Calculations on a 2D sheet of ordered ZrSe₁.₅S₀.₅ (space group Cm, monoclinic) (2 layers) with hybrid DFT (HSE06) yield a theoretical direct band gap of 1.075 eV.

Calculations on ordered Ge₀.₂₅Si₀.₇₅ (space group Cmcm, orthorhombic) with hybrid DFT (HSE06) yield a theoretical direct band gap of 1.217 eV.

Calculations on a (112̄0)-oriented AlGaPSb surface (space group R3m, rhombohedral) (8.3 Å film) with WC yield a theoretical direct band gap of 1.072 eV.

With PBE+D3(BJ), we obtain for Mg2SnBr6 (space group C2/m) a theoretical direct band gap of 3.124 eV.

Calculations on a (0001)-oriented alpha-quartz silica surface (12.7 Å film) with DFT-PBE yield a theoretical direct band gap of 3.870 eV. Measurements on bulk SiO2 (P42/mnm) find an optical gap of 8.75 eV (single crystal, 290 K, optical absorption threshold).

Calculations on the (11-20) surface of Y2Pt2BiSb (space group R3m) (9.4 Å film) with rVV10 (remark: doubtful: the gap is so narrow that the bands may be crossed or inverted) yield a theoretical direct band gap of 0.033 eV.

Calculations on a (112̄0)-oriented WZ indium phosphide surface (6.3 Å film) with PBE+D4 yield a theoretical direct band gap of 1.508 eV. Experimentally, InP (P63mc) has a band gap of 1.42 eV (nanostructure, 300 K, photoluminescence).

With HSE06@PBE, we obtain for a sheet of β-GaSe (space group P63/mmc) (2 layers) a theoretical direct band gap of 2.287 eV. As measured, bulk GaSe (P63/mmc) has a smallest direct gap of 1.97 eV (powder, diffuse reflectance).

With DFT (LDA), we obtain for a 2D sheet of tin monoxide (space group Pmn2₁, orthorhombic) (3 layers) a theoretical direct band gap of 2.238 eV. When bulk SnO (P4/nmm) is measured, the smallest direct gap is 2.5 eV.

With DFT (LDA), we obtain for 3R-WS2 (space group R3m) a theoretical direct band gap of 1.899 eV. Experimentally, it has a smallest direct gap of 2.06 eV (3R, 77 K, A exciton transition energy, exciton binding not added).

With HSE06@PBE, we obtain for ordered Hf₀.₅Zr₀.₅O₂ (space group Cmmm, orthorhombic) a theoretical direct band gap of 5.610 eV.

With PW91, we obtain for a (100)-oriented tetragonal hafnium oxide surface (16.2 Å film) a theoretical direct band gap of 3.688 eV. Experimentally, bulk HfO2 (monoclinic, P21/c) has a smallest direct gap of 5.61 eV (powder, 300 K, diffuse reflectance).

Calculations on Ge₄SSeTe₂ (space group P2₁/m, monoclinic) with rev-vdW-DF2 yield a theoretical direct band gap of 0.547 eV.

Calculations on a (110)-oriented GaInAlPSb₂ surface (space group C222₁, orthorhombic) (17.2 Å film) with DFT-PBEsol yield a theoretical direct band gap of 0.775 eV.

Calculations on a (110)-oriented PdTiSi surface (space group F4̄3m, cubic) (4.1 Å film) with HSE03 (remark: doubtful: the step to a band edge, which was taken from another method's bands, may not hold here) yield a theoretical direct band gap of 0.670 eV.

Calculations on the (110) surface of cubic K2SiF6 (space group Fm-3m) (5.7 Å film) with HSE06@PBE yield a theoretical direct band gap of 8.901 eV. Experimentally, bulk K2SiF6 (Fm-3m) has an optical gap of 9.6 eV (powder, 7.3 K, exciton peak in synchrotron VUV luminescence excitation spectrum).